How well do first-principles methods describe Tb2Mn2O7 (Fd-3m)?

Lattice constant a: calculated: PBE+U 10.06 Å | measured: 9.972 Å